DFT (r2SCAN) predicts that the point defect Hᵢ in Zr₃Ga₅ in Cmcm, orthorhombic has a binding energy of an extra hydrogen atom to the host lattice of -0.24 eV, a change in cell volume induced by one extra hydrogen atom of 2.2 Å³ and a change in total magnetization of the cell upon insertion of one H atom of 0.00 Bohr magnetons. HSE06, with the vacuum from r2SCAN+rVV10 predicts that the (01-12) PbHg₃Si₂F₁₈ surface in P-3, trigonal has an ionization energy I from DFT-HSE06 of 10.80 eV and a HSE06 electron affinity of the most stable surface of 6.68 eV. DFT (r2SCAN) predicts that Rb₂Sn₂O₃ in Cmcm, orthorhombic has a heat of formation of -1.57 eV/atom. DFT (r2SCAN) predicts that the (011) PtBeSi surface in Pnma, orthorhombic has an E_surf of 1.15 J m-2. PET-MAD, by classical dynamics predicts that Sr₂NiZrO₆ in R-3, rhombohedral (element: O, temperature: 1200, vacancies: 2) (remark: an upper limit) has a base-10 logarithm of the oxygen tracer diffusivity D* (or its upper bound) at 1200 K and 2% vacancies on the O sublattice, by MD using a universal MLIP of -7.29 cm²/s and a log10 partial ionic conductivity of oxygen at 1200 K with 2% of O sites unoccupied (MD with a universal ML force field, value or upper bound) of -1.95 S/cm. DFT (r2SCAN) gives LiPaO3 in Pm-3m a bulk modulus K of 144 GPa. DFT (r2SCAN) predicts that the (001) FeB-type YNi surface (non-spin-polarized) has an E_surf of 1.28 J m-2. hybrid DFT (HSE06) gives Rb₃Ag₃As₂ in R-3m, rhombohedral a calculated minimum direct band gap of 1.91 eV. the Hubbard-I limit (on PBEsol, with multiplets scaled to measurement) predicts that Li₂Ce₄N₄S₃ in R3m, rhombohedral has a f-ion valence in the Hubbard-I approximation of 4 and a valence-band-to-f charge-transfer energy in the Hubbard-I approximation of 0.7 eV. DFT (r2SCAN) gives ZnNiO₃ in R-3, rhombohedral an average volume per atom of 9.4 Å³/atom. DFT (PBE) gives the (0001) surface of LaNi2 in P6/mmm (no spin) a work function Φ of 2.08 eV. r2SCAN+rVV10 predicts that orthorhombic CaZrO3 in Pnma has a heat of formation of -3.65 eV/atom. When CaZrO3 (Pnma) is measured, the formation enthalpy is -1766.9 kJ/mol (298 K). HSE (33% exact exchange) defect energies in mass action gives SnSe grown at 490 °C (anion share 1) with Na at a doping level of 10^17 cm⁻³ a log10 p (cm^-3) of 18.99 and a supersaturation expressed as a chemical potential difference of -0.470 eV. DFT (r2SCAN) gives BaLa₃Al₄Ge₂ in Amm2, orthorhombic a heat of formation of -0.64 eV/atom. DFT (PBE) gives Th₅Sn₃ in P6₃/mcm, hexagonal a mass per unit volume of 10.10 g/cm³, an E_hull (compound itself excluded from the hull) of 14 meV atom⁻¹, a crystal binding energy relative to isolated atoms of 5.60 eV/atom and a Fermi-level density of states of 0.63 per eV per atom. r2SCAN gives Cu₂O grown at 600 °C (anion share 1) with N at a doping level of 10^15 cm⁻³ a log10 p (cm^-3) of 19.14, a log10(compensating charge concentration [cm^-3]) of 13.69 and a supersaturation expressed as a chemical potential difference of -0.0526 eV. DFT (PBEsol) predicts that MgCd₃Se₄ on Ga₃InAs₄ (ε = +1%) with cation-first stacking has a barrier strain magnitude of 3.66 %. r2SCAN predicts that GeO₂ grown at 1050 °C (anion share 1) with Al at a doping level of 10^15 cm⁻³ has an electron chemical potential at room temperature of 0.275 eV, a log10 of the solubility limit in cm⁻³ of 20.54 and a supersaturation expressed as a chemical potential difference of -2.42 eV. DFT (r2SCAN) gives TiIrGe in Pnma, orthorhombic a heat of formation of -0.78 eV/atom. DFT (r2SCAN) predicts that the (211) surface of KNb3O3 in Pm-3m (another cut) has an E_surf of 0.03 J m-2. r2SCAN+rVV10 gives Rb2MgCl4 in I4/mmm a mass per unit volume of 2.84 g/cm³, an E_hull (compound itself excluded from the hull) of -3 meV atom⁻¹ and a crystal binding energy relative to isolated atoms of 3.56 eV/atom. DFT (r2SCAN) gives LiAlGeSe₄ in I222, orthorhombic a high-frequency dielectric constant ε∞ (r2SCAN) of 5.40. r2SCAN+rVV10 gives the (021) PbTi₂SnO₆ surface in P1, triclinic an E_surf of 0.69 J m-2. DFT (r2SCAN) predicts that SrCu in Pnma has an average volume per atom of 28.3 Å³/atom.